| formula | space group | theory | remark | result | experiment |
|---|---|---|---|---|---|
| La3CuGeSe7 | P63, hexagonal | revTPSS | - | lattice constant a 10.731 Å; lattice constant c 6.142 Å | a = 10.62 Å (hexagonal) |
| alpha-Zn3P2 | P42/nmc | DFT-PBEsol | - | lattice constant a 7.987 Å; lattice constant c 11.218 Å | a = 8.1, c = 11.45 Å (tetragonal) |
| D-type erbium(III) sulfide | - | optB86b-vdW | - | lattice constant a 10.056 Å; lattice constant b 3.950 Å; lattice constant c 17.408 Å; cell angle β 98.67 degrees | - |
| chalcopyrite zinc silicon phosphide | I-42d, tetragonal | PBE+D3 | - | lattice constant a 5.353 Å; lattice constant c 10.416 Å | a = 5.401 Å (chalcopyrite, 298 K) |
| FeSi-type osmium monosilicide | P213, cubic | optB86b-vdW | - | lattice constant a 4.777 Å | a = 4.729 Å (cubic FeSi type, 300 K) |
| RbClO3 (rubidium chlorate) | R3m, rhombohedral | revPBE | it relaxed far from the starting structure | lattice constant a 6.142 Å; lattice constant c 10.680 Å | a = 6.092, c = 8.173 Å (KBrO3 type) |
| LiClO4 (lithium perchlorate) | Pnma, orthorhombic | HSEsol | - | lattice constant a 8.593 Å; lattice constant b 6.787 Å; lattice constant c 4.819 Å | a = 8.645, b = 6.851, c = 4.825 Å (173 K, diffraction, on the paper's own axes) |
| Bi2Ge3O9 | P63/m, hexagonal | revTPSS | - | lattice constant a 6.998 Å; lattice constant c 10.034 Å | a = 7.006, c = 9.786 Å (diffraction) |
| L21 Co2TiSi | - | DFT-PBEsol | - | lattice constant a 5.683 Å | a = 5.743 Å |
| c-zirconium(IV) nitride | - | B3LYP | - | lattice constant a 6.846 Å | a = 6.74 Å (powder) |
| cubic rubidium hexaiodotellurate | - | r2SCAN0 | - | lattice constant a 11.712 Å | - |
| Ni31Si12 | P321 | AM05 | - | lattice constant a 6.589 Å; lattice constant c 12.108 Å | a = 6.667, c = 12.277 Å (γ, Ni31Si12 type) |
| alpha-niobium dioxide | I41/a, tetragonal | SCAN | - | lattice constant a 13.700 Å; lattice constant c 5.994 Å | a = 13.66, c = 5.964 Å (distorted rutile, tetragonal, neutron diffraction) |
| BaSrTi2O6 | Fm-3m | BLYP | - | lattice constant a 8.040 Å | - |
| CsYTe3O8 | R-3 | BLYP | - | lattice constant a 7.587 Å; lattice constant c 30.252 Å | a = 7.377, c = 28.933 Å (298 K, diffraction) |
| A15 V3Sn | - | rev-vdW-DF2 | - | lattice constant a 4.930 Å | a = 4.96 Å (X-ray diffraction) |
| zircon (ZrSiO4) | - | r2SCAN+rVV10 | - | lattice constant a 6.607 Å; lattice constant c 5.984 Å | a = 6.604, c = 5.98 Å (zircon, natural) |
| K2EuSiSe5 | P21/c, monoclinic | DFT-PBEsol | - | lattice constant a 11.571 Å; lattice constant b 9.742 Å; lattice constant c 8.727 Å; cell angle β 90.41 degrees | - |
| BaTe4O9 | C2/c, monoclinic | HSEsol | - | lattice constant a 19.467 Å; lattice constant b 4.490 Å; lattice constant c 23.011 Å; cell angle β 113.07 degrees | - |
| Li2In2GeS6 | Cc | BEEF-vdW | - | lattice constant a 12.443 Å; lattice constant b 7.224 Å; lattice constant c 12.397 Å; cell angle β 110.06 degrees | a = 12.165, b = 7.084, c = 12.131 Å (single crystal, 296 K, single-crystal diffraction, on the paper's own axes) |
| TlGaTe2 (thallium gallium telluride) | I4/mcm, tetragonal | r2SCAN0 | - | lattice constant a 8.571 Å; lattice constant c 6.870 Å | a = 8.429, c = 6.865 Å (diffraction) |
| Ba2B6O9(OH)4 | P21, monoclinic | vdW-DF2 | - | lattice constant a 6.984 Å; lattice constant b 8.870 Å; lattice constant c 8.651 Å; cell angle β 100.65 degrees | - |
| δ-aluminum oxyhydroxide | Pmn21, orthorhombic | BEEF-vdW | - | lattice constant a 2.861 Å; lattice constant b 4.313 Å; lattice constant c 4.803 Å | a = 2.83 Å (single crystal, 295 K, single-crystal X-ray diffraction, on the paper's own axes) |
| hexagonal YAlO3 | P63/mmc | optB86b-vdW | - | lattice constant a 3.457 Å; lattice constant c 11.435 Å | a = 3.68, c = 10.52 Å ((1,0)-type) |
| SrSeO4 (strontium selenate) | P21/c, monoclinic | DFT-HSE06 | - | lattice constant a 6.910 Å; lattice constant b 7.390 Å; lattice constant c 8.674 Å; cell angle β 126.72 degrees | b = 7.34 Å (single crystal, single-crystal X-ray diffraction, on the paper's own axes) |
| Co2MnGe | Fm-3m, cubic | LAK | - | lattice constant a 5.785 Å | a = 5.749 Å |
| ilmenite NaBiO3 | R-3 | optB88-vdW | - | lattice constant a 5.657 Å; lattice constant c 15.878 Å | a = 5.56, c = 16.02 Å (diffraction) |
| BaZnF4 (barium zinc fluoride) | Cmc21, orthorhombic | DFT (LDA) | - | lattice constant a 4.131 Å; lattice constant b 14.167 Å; lattice constant c 5.697 Å | a = 4.19, b = 14.518, c = 5.836 Å (50 K, diffraction, on the paper's own axes) |
| CaTiSiO5 (calcium titanium silicate) | C2/c, monoclinic | revPBE | - | lattice constant a 6.734 Å; lattice constant b 8.808 Å; lattice constant c 7.179 Å; cell angle β 114.24 degrees | - |
| CrB-type niobium monoboride | - | HSEsol | - | lattice constant a 3.263 Å; lattice constant b 8.660 Å; lattice constant c 3.146 Å | a = 3.298, b = 8.724, c = 3.166 Å (diffraction, on the paper's own axes) |
| CeCoIn5 | P4/mmm | LAK | - | lattice constant a 4.804 Å; lattice constant c 7.616 Å | a = 4.613, c = 7.551 Å (tetragonal) |
| shandite Co3Sn2S2 | - | AM05 | - | lattice constant a 5.280 Å; lattice constant c 12.973 Å | a = 5.369, c = 13.179 Å (shandite, hexagonal setting, powder XRD) |